| Formula | Symmetry | Case | Theory | Cell volume per atom [Å^3/atom] | experiment |
|---|---|---|---|---|---|
| Ag₂CdS₄Sn | I4̄2m, No. 121 | - | PBEsol | 23.8 | - |
| B₂Fe | P6₃/mmc, No. 194 | - | PET-MAD-S 1.6 (machine-learned potential) | 7.6 | B2Fe (P6/mmm): volume 8.12 Å³/atom (diffraction) |
| Ga6N2SbAs3 | P1 | - | HSE06 | 19.2 | - |
| Ag₂GaSnSr | I4mm, No. 107 | - | SevenNet-0 (machine-learned potential) | 24.4 | - |
| AlAuC₂V₄ | P6̄m2, No. 187 | - | r2SCAN | 12.1 | - |
| ordered Mg₀.₅Zn₀.₅S₀.₂₅Te₀.₇₅ | Pmm2, No. 25 | - | PBEsol | 27.8 | - |
| CrNb₃V₂ | Cmmm, No. 65 | biaxially strained by +3.6% in the (001) plane | HSE06 | 15.8 | - |
| ordered Sc₀.₂₅Al₀.₇₅N | P3m1, No. 156 | biaxially strained by +1% in the (0001) plane | PET-MAD-S 1.6 (machine-learned potential) | 11.5 | - |
| KNaSe | F-43m | - | PET-OMAD-S (machine-learned potential) | 31.7 | KNaSe (Pnma): volume 28.00 Å³/atom (diffraction) |
| Au₄V | Fmmm, No. 69 | - | PBEsol | 16.2 | - |
| P₂S₃ | Pnma, No. 62 | - | PET-OMat-S+D3(BJ) (machine-learned potential) | 19.6 | - |
| NiSi2 | Fm-3m | - | r2SCAN | 13.0 | volume 13.17 Å³/atom (diffraction) |
| ordered LiTa₀.₅Nb₀.₅O₃ | Amm2, No. 38 | biaxially strained by +0.5% in the (001) plane | vdW-DF2 | 14.9 | - |
| LiO | P4₂/mnm, No. 136 | under 5 GPa | PBEsol | 8.8 | LiO (P63/mmc) at ambient pressure: volume 8.37 Å³/atom (diffraction) |
| O₂SSeTe₂ | Pm, No. 6 | - | HSE06+D3(BJ) | 18.3 | - |
| B₂PSb | R3m, No. 160 | +1% strain applied along the [112̄0] axis | SevenNet-l3i5+D3(BJ) (machine-learned potential) | 14.3 | - |